## tetragonal AgCuCl2 [P-4m2]
AM05 results
average volume per atom: 22.1 Å3/atom

## HfWRuC [P-6m2]
SevenNet-l3i5 (machine-learned potential) results
heat of formation: -0.26 eV/atom

## RbKBaSrBr6 [R3]
DFT (PBEsol) results
heat of formation: -2.12 eV/atom

## hexagonal aluminium diboride [P6/mmm]
DFT-LDA results
average volume per atom: 8.2 Å3/atom

## cubic ZnAuZrMg [F-43m]
r2SCAN+SOC results
near-Fermi-level density of states (DOS, window half-width ≈ 0.2 eV): 0.377 states/eV per atom
average vF: 6.005 10⁵ m/s

## triclinic AlGaHgTeSe3 [P1]
PET-OMAD-S+D3(BJ) (machine-learned potential) results
G_Hill: 20.56 GPa
isotropic Young's modulus in the Voigt–Reuss–Hill (VRH) scheme: 52.55 GPa
frequency of the highest optical mode at Γ in the computed cell: 377.0 cm-1
ΔH_mix relative to HgGaAlTe4 (I-4) and HgGaAlSe4 (I-4): 6.430 meV atom⁻¹
Poisson's ratio νH in the Hill approximation: 0.278
polycrystalline longitudinal sound velocity: 3.300 km s⁻¹

## triclinic AuAgBr2Cl2 [P-1], -4.5% biaxial (001) strain at constant perpendicular cell length
r2SCAN+D3(BJ) results
remark: without LO-TO splitting
highest optical phonon frequency at Γ: 349 cm-1

## trigonal Au4Ge4Bi3Sb [P3m1]
rev-vdW-DF2 results
near-Fermi-level density of states (DOS, window half-width ≈ 0.4 eV): 0.462 states/eV per atom

## cubic AlY3O [Pm-3m]
SG4 results
remark: without LO-TO splitting
highest optical phonon frequency at Γ: 428 cm-1

## SrRuP [P4/nmm], -0.8% biaxial strain in the (001) plane
SevenNet-0 (machine-learned potential) results
strain energy: 1.787 meV atom⁻¹
⟨σ∥⟩ (tension positive): -1.431 GPa

## 3R-tungsten(IV) sulfide
DD-r2SCANH results
calculated lowest direct band-gap energy E_dir: 2.390 eV
observed: smallest direct gap = 2.06 eV (3R, 77 K, A exciton transition energy, exciton binding not added)

## tetragonal NbZrAs [P4/nmm]
r2SCAN meta-GGA results
near-Fermi-level density of states (DOS, window half-width ≈ 0.2 eV): 0.575 states/eV per atom
direction-averaged Drude plasma frequency: 4.145 eV
ab-plane unscreened plasma frequency: 4.423 eV
free-carrier plasma energy in the c direction: 3.523 eV
directionally averaged resistivity–mean free path product: 14.68 10⁻¹⁶ Ω m²
basal-plane ρλ: 13.63 10⁻¹⁶ Ω m²

## GaAl2N3 [P-3m1]
MACE-MPA-0 (machine-learned potential) results
average volume per atom: 8.8 Å3/atom

## cubic WCo [Pm-3m], at the lattice parameters of CoFe
HSE06 hybrid DFT results
remark: without LO-TO splitting
highest optical phonon frequency at Γ: 301 cm-1

## monoclinic Al4GaInTe6 [Cm]
r2SCAN+D4 results
heat of formation: -0.44 eV/atom

## monoclinic Bi3GaIn2Cd3S3 [Cm], at the lattice parameters of Cd3In2GaSb3S3
BEEF-vdW results
calculated band gap: 0.00 eV

## monoclinic ZnCuNi2 [C2/m], at the lattice parameters of Ir2CuZn
r2SCAN meta-GGA results
magnetic moment: 0.22 Bohr magnetons per atom

## orthorhombic Al3As2Bi [Imm2]
DFT (PBEsol) results
electron band mass: 0.06 mₑ

## Sr2CaInN [P4/mmm]
HSE06 hybrid DFT results
heat of formation: -0.49 eV/atom

## rhombohedral PtSSe [R-3m], +5.4% [1-100]/[0001] shear strain
r2SCAN+D3(BJ) results
strain energy: 1.780 meV atom⁻¹
shear stress τ: 0.373 GPa

## InAsO4 [I41/a]
r2SCAN meta-GGA results
remark: without LO-TO splitting
highest optical phonon frequency at Γ: 812 cm-1

## Sn5C3Si2 [Cm]
DFT (PBEsol) results
heat of formation: 0.62 eV/atom

## cubic SnCdF6 [Fm-3m]
PBEsol+D3(BJ)-ATM results
ε(0): 5.4

## tetragonal zinc carbodiimide [I-42d], uniaxial strain ∥ [110]: -1%
DD-r2SCANH results
calculated band gap: 6.09 eV
observed: unstrained ZnCN2 (I-42d): band gap = 4.32 eV (indirect gap)

## ZnHg4S2Te3 [R3m]
PET-OMat-S (machine-learned potential) results
elastic stiffness constant C44: 13.60 GPa
Poisson's ratio νH in the Hill approximation: 0.327
polycrystalline longitudinal sound velocity: 2.949 km s⁻¹
polycrystalline shear wave velocity: 1.495 km s⁻¹
elastic Debye temperature θD: 158.2 K

## monoclinic HfZnMgO4 [Cm]
r2SCAN+D3(BJ)-ATM results
heat of formation: -2.88 eV/atom

## tetragonal In2ZnAg3 [P4/mmm]
DFT (PBEsol) results
near-Fermi-level density of states (DOS, window half-width ≈ 0.2 eV): 0.280 states/eV per atom
direction-averaged Drude plasma frequency: 7.773 eV
ab-plane unscreened plasma frequency: 8.114 eV
free-carrier plasma energy in the c direction: 7.041 eV
directionally averaged resistivity–mean free path product: 10.43 10⁻¹⁶ Ω m²
basal-plane ρλ: 9.778 10⁻¹⁶ Ω m²

## monoclinic iodine dioxide fluoride [Cc], biaxially strained by +3% in the (010) plane
rVV10 results
remark: without LO-TO splitting
highest optical phonon frequency at Γ: 820 cm-1

## tetragonal Al4CuW [I4/mmm]
PET-MAD-S 1.6 (machine-learned potential) results
lowest optical phonon frequency at Γ (imaginary shown as negative): 62.80 cm-1

## cubic Lu3MgO [Pm-3m], +3% biaxial (111) strain at constant perpendicular cell length
DFT (PBEsol) results
lowest optical phonon frequency at Γ (imaginary shown as negative): 92.88 cm-1

## orthorhombic In3NiSr [Fmm2]
MACE-MPA-0 (machine-learned potential) results
frequency of the highest optical mode at Γ in the computed cell: 203.8 cm-1

## rhombohedral AlAg2Ba [R-3m], at the lattice parameters of BaCu2Al
r2SCAN meta-GGA results
electrical resistivity at 300 K: 15.3 μΩ·cm